Computed values

| Compound | Symmetry | System | Functional | Remark | Result | experimental value |
|---|---|---|---|---|---|---|
| rock-salt NaCl | Fm-3m | - | GW (G0W0 from PBEsol) | - | calculated energy gap 8.00 eV | band gap = 8.5 eV (rock-salt, approximate) |
| SrZrCo$_4$Ge$_4$ | No. 12 | biaxially strained by +2.25% in the (010) plane | DFT-PBE | - | DOS near E$_F$ (about ±0.2 eV) 0.638 states/eV per atom | - |
| CsPbBr3 | Amm2 | - | MACE-MPA-0 (machine-learned potential) | - | volume 42.4 Å^3/atom | CsPbBr3 (Pnma): volume = 39.66 Å³/atom (293 K, diffraction) |
| BiSe | No. 216 | - | PBE+D4 | doubtful: it includes the strain energy of another functional's geometry | ΔE$_f$ 0.16 eV atom⁻¹ | BiSe (P-3m1): formation enthalpy = -44 kJ/mol (298.15 K, solution calorimetry) |
| BiAlO$_3$ | No. 160 | biaxially strained by -1.5% in the (0001) plane | DFT-r2SCAN | - | calculated E$_g$^dir 3.423 eV | - |
| O3-type NaCrS$_2$ | No. 166 | - | DFT-PBEsol | - | frequency of the lowest Γ-point optical mode (negative values denote imaginary frequencies) 142.5 1/cm | - |
| PtSe2 | - | sheet, on the lattice of ZrSe2 | PW91 | - | electron affinity (EA) 4.45 eV | - |
| TlInI$_2$ | No. 123 | - | DFT (LDA) | - | ΔE$_f$ -0.85 eV atom⁻¹ | - |
| rock-salt InN | - | - | MACE-MPA-0 (machine-learned potential) | - | Voigt–Reuss–Hill shear modulus 94.10 GPa; polycrystalline Young's modulus (Hill) 238.5 GPa; elastic stiffness constant C$_{11}$ 275.3 GPa; elastic stiffness constant C$_{12}$ 118.7 GPa; elastic stiffness constant C$_{44}$ 106.4 GPa | - |
| BiVSe4 | P-6m2 | - | DFT (LDA) | - | DOS near E$_F$ (about ±0.2 eV) 0.582 states/eV per atom; spin polarisation in the vicinity of the Fermi level -22.53 %; highest spin magnetic moment among all atomic sites 1.150 Bohr magnetons | - |
| MgHgI$_4$ | No. 115 | - | optB88-vdW | - | volume 40.5 Å^3/atom | - |
| HfO$_2$ | No. 137 | biaxially strained by +1.5% in the (110) plane | HSE06@PBE | - | calculated E$_g$^dir 6.489 eV | unstrained HfO2 (phase not stated): smallest direct gap = 5.9 eV |
| MoSSe | - | sheet, uniaxially strained in-plane by +1.5%, normal to a shortest lattice vector, remaining dimensions unchanged | GFN1-xTB (tight binding) | - | orientationally averaged effective hole mass (harmonic average) 1.361 m_0; total energy per atom referenced to zero strain 1.759 meV/atom; uniaxial stress as force per unit width (positive for tension) 1.154 N/m | - |
| cubic perovskite BaVO$_3$ | - | - | DFT-HSE06 | - | highest spin magnetic moment among all atomic sites 1.153 Bohr magnetons | - |
| PtAu | No. 166 | biaxially strained by +1.6% in the (0001) plane | EAM (force field) | - | volume 17.4 Å^3/atom | - |
| HfZr$_4$Ti$_3$Si$_8$ | No. 6 | biaxially strained by +0.75% in the (001) plane | DFT-PBE | - | DOS near E$_F$ (about ±0.4 eV) 0.373 states/eV per atom; total energy per atom referenced to zero strain 1.697 meV/atom; mean in-plane stress σ$_∥$ (positive = tensile) 2.189 GPa | - |
| ScGa$_2$In$_3$N$_6$ | No. 8 | - | DFT-PBEsol | - | ⟨d⟩ from the In site to its 4 NNs 2.145 Å | - |
| Rb$_2$Ni$_3$S$_4$ | No. 69 | - | DFT-PBEsol | - | theoretical density 4.062 g/cm3; mean distance to the closest neighbouring atom 2.445 Å; length of lattice vector a 5.811 Å; lattice parameter b 9.864 Å; c lattice constant 13.56 Å; ⟨d⟩ from the Ni site to its 4 NNs 2.187 Å | a = 5.875, b = 9.926, c = 13.649 Å (powder XRD, on the paper's own axes) |
| simple cubic Sn | - | under 2 GPa | DFT-PBEsol | - | volume 26.8 Å^3/atom | Sn (I41/amd) at ambient pressure: volume = 27.06 Å³/atom (298 K, diffraction) |
| GeSi$_3$O$_8$ | No. 10 | biaxially strained by +2% in the (010) plane | CHGNet 0.3.0 (machine-learned potential) | - | volume 8.7 Å^3/atom | - |
| MnFe$_2$Co$_3$Ni$_6$ | No. 25 | - | PET-OMat-S (machine-learned potential) | without LO-TO splitting | top zone-centre optical mode 279 1/cm | - |
| cubic GaP | - | biaxially strained by +1.2% in the (001) plane | RPBE+D3 | - | orientationally averaged effective hole mass (harmonic average) 0.197 m_0; total energy per atom referenced to zero strain 2.317 meV/atom; mean in-plane stress σ$_∥$ (positive = tensile) 1.498 GPa | unstrained GaP (zincblende, F-43m): hole mass = 0.5 m_e (300 K) |
| Li$_2$CuBi | No. 225 | under 8 GPa | DFT-PBEsol | - | volume 14.6 Å^3/atom | - |
| Co$_4$TiAl$_3$ | No. 229 | - | PET-OMat-S (machine-learned potential) | - | B$_0$ 172 GPa | - |
| Mg$_4$GaSb | No. 166 | - | PET-MAD-S 1.6 (machine-learned potential) | - | elastic stiffness constant C$_{44}$ 31.13 GPa | - |
| LuFe$_2$O$_4$ | No. 166 | AFM stacking of FM (10$\bar{1}$0) layers | HSEsol | - | highest spin magnetic moment among all atomic sites 3.623 Bohr magnetons | - |
| In6Se7 | P21/m | - | DFT-r2SCAN | - | volume 26.4 Å^3/atom | In6Se7 (P21): volume = 25.55 Å³/atom (diffraction) |
| Fe2Co2PdNi3 | Pmm2 | +1% biaxial strain in the (001) plane | DFT-PBE | - | total magnetic moment per atom 1.41 μB per atom | - |
| FeSi-type OsSi | P213 | - | HSE06@PBE | - | calculated energy gap 1.03 eV | band gap = 0.34 eV (direct) |
| TiZrO$_4$ | No. 166 | under 5 GPa | DFT-r2SCAN | doubtful | CBM effective mass 2.04 m_0 | - |
| TaSi$_5$C$_6$ | No. 156 | ε$_{biax}$ = -2.4% in the (11$\bar{2}$0) plane, all other strains zero | LAK | - | DOS near E$_F$ (about ±0.4 eV) 0.140 states/eV per atom | - |
| NbSSe | P-6m2 | - | PBE+D3(BJ) | - | DOS near E$_F$ (about ±0.2 eV) 0.900 states/eV per atom | - |